Calculated properties

PBEsol run on tetragonal CrPd₃ (I4/mmm, no. 139), under 10 GPa pressure finished: total magnetic moment per atom = 0.6 μB per atom
r2SCAN+D3(BJ) run on CH3F2NOS (P-1), at 0.5 GPa finished: lowest ω_opt(Γ) (< 0 if imaginary) = 39.78 1/cm
r2SCAN+D3(BJ) run on monoclinic C₁₆H₆Cl₂N₄ (P2₁/c, no. 14), under 1.5 GPa pressure finished: a-axis lattice constant = 3.562 Å, unit cell dimension b = 18.66 Å, c-axis lattice parameter = 8.911 Å, density ρ = 1.884 g cm⁻³, average nearest-neighbor distance = 1.252 Å, shortest bond length from C to its first coordination sphere = 1.080 Å
PET-OMat-S (machine-learned potential) run on trigonal In₂Al₄N₃Sb₃ (P3m1, no. 156) (remark: without LO-TO splitting) finished: top zone-centre optical mode = 788 1/cm
rVV10 run on triclinic C₅H₄N₂O₃S₂ (P1̄, no. 2), under 4 GPa pressure (remark: doubtful: the cell isn't fully relaxed) finished: volume per atom = 10 Å³ per atom [measured: C5H4N2O3S2 (P-1) at ambient pressure: volume 11.38 Å³/atom (293 K, diffraction)]
GAM run on Hg3STe2 (P3m1) finished: isotropic shear modulus μ (Hill approximation) = 9.47 GPa, isotropic Young's modulus in the Voigt–Reuss–Hill (VRH) scheme = 25.66 GPa, elastic modulus C11 = 40.61 GPa, elastic modulus C12 = 27.46 GPa, elastic modulus C13 = 18.16 GPa, elastic modulus C33 = 56.96 GPa
SCAN run on tetragonal Cd₂FeO₃Cl (P4/nmm, no. 129) finished: total magnetic moment per atom = 0.7 μB per atom
PBEsol run on orthorhombic AgCNS (Pnnm) finished: volume per atom = 20 Å³ per atom [measured: volume 20.16 Å³/atom (diffraction)]